r²SCAN+rVV10 predicts that BaY₂(O₂)F₆ (C2/m) has a V/N of 14.7 Å^3/atom.

linear response in r²SCAN gives CoNi₂Ga₇ (I4/mmm) (spin-orbit: if heavy) a λe-ph of 0.60.

Boltzmann transport at a constant relaxation time (r²SCAN's bands fitted to HSE06's, with spin-orbit coupling) predicts that B₂O₃ (Pbcn) (temperature: 300, bands: hse06, doping: 19) has a thermoelectric power from the band structure alone for 10¹⁹ electrons/cm³ at 300 K of -237 μV K⁻¹, a conductivity effective mass m*c for 10¹⁹ cm⁻³ n-type doping at 300 K of 0.62 m0, a complexity factor at 300 K under 10¹⁹ cm⁻³ electron doping of 1.0, a doping-optimized n-type power factor at 300 K for a 10 fs scattering time of 3.3 μW/(cm K²), a peak thermoelectric power factor (PF) for electrons along the most favorable axis at 300 K with a constant relaxation time of 10 fs of 43.7 μW/(cm K²) and an n-type power factor anisotropy at 300 K (best-axis peak over worst-axis value at the same doping) of 3.3.

r²SCAN gives NbAl5 (R-3c) a V/N of 16.1 Å^3/atom.

In experiments on Ga1.5Al0.5O3 (alloy, monoclinic beta, C2/m), the band gap is 5.15 eV (film, XPS energy loss onset). HSE predicts that ordered Ga₁.₅Al₀.₅O₃ (R3̄) has a computed Eg^dir of 5.42 eV and a computed SOC-corrected band gap of 5.28 eV.

r²SCAN predicts that Ti₃Si₂N₆ (P3̄m1) has a V/N of 10.3 Å^3/atom.

HSE06+D3 predicts that HfSnS₄ (P3̄m1) has a computed band-gap energy of 1.66 eV.

r²SCAN+rVV10, harmonic predicts that Ti₁₀CuGa₂Sb₅ (Cm) (element: Sb) has a square root of the one-axis MSD of antimony atoms at 298 K from vdW-corrected r²SCAN of 0.067 Å.

r²SCAN predicts that TiNbN₂ (P4/mmm) has a shear modulus G of 173 GPa and a Young's modulus (Y) of 437 GPa.

r²SCANh predicts that Zn4Ta2O9 (P-3c1) has a V/N of 10.9 Å^3/atom.

GGA-PBEsol predicts that Hf₁₄Zr₂C₉ (P3m1) has a V/N of 15.4 Å^3/atom.

r²SCAN predicts that Be2Ge3O8 (C2/m) has a V/N of 8.8 Å^3/atom.

perturbation theory (r²SCAN) gives Be3As2 (Ia-3) (temperature: 900, bands: hse06, carriers: holes, doping: 19) a high-frequency dielectric constant used as input to AMSET of 9.7.

r²SCAN+rVV10 predicts that TlPb₂Br₅ (I4/mcm) has a ρ of 6.89 g/cm3, an energy relative to competing phases of -13 meV per atom and an atomisation energy per atom of 3.04 eV atom⁻¹.

the Boltzmann equation for a metal (r²SCAN, scaled by Ziman's formula, with PBEsol's spin-orbit correction) predicts that LuBiO₂ (R3̄m) has a Ziman resistivity ρe-ph at T = 77 K (r²SCAN plus SOC correction, if any) of 12.59 uOhm cm.

r²SCAN gives KY2AgO4 (P-3m1) a magnetic moment of 0.00 μB per atom.